Computed values

compound  symmetry  case  expt.  method  result
orthorhombic lanthanum indium oxide  Pnma  (001) plane strained biaxially by -1%  LaInO3 (Pnma): a = 5.938, b = 8.214, c = 5.723 Å (295 K, X-ray diffraction, on the paper's own axes)  DFT-PBE  unit-cell edge length a 5.951 Å; lattice parameter b 8.263 Å; lattice constant c 5.826 Å; density 6.995 g/cm^3; mean nearest-neighbor separation 2.229 Å; smallest first-neighbour distance of indium 2.188 Å
cubic perovskite strontium ferrate(IV)  -  ferromagnetic  SrFeO3 (Pm-3m): saturation moment per atom 0.7 μB (in a saturating field, 4 K, pulsed-field magnetization along [111])  DFT-PBE  magnetic moment 0.70 Bohr magnetons per atom
ZrCoBi  F-43m  -1.5% uniaxial strain along [110]  -  DFT (LDA)  strain energy 2.417 meV/atom; uniaxial stress (+ tensile, − compressive) -2.708 GPa
Hf1 O6 Pb2 Zr1  P4/mmm  -  -  DFT-PBE  density 8.893 g/cm^3; mean nearest-neighbor separation 2.258 Å; unit-cell edge length a 4.176 Å; lattice constant c 8.353 Å; mean distance between the lead site and the 12 closest atoms 2.953 Å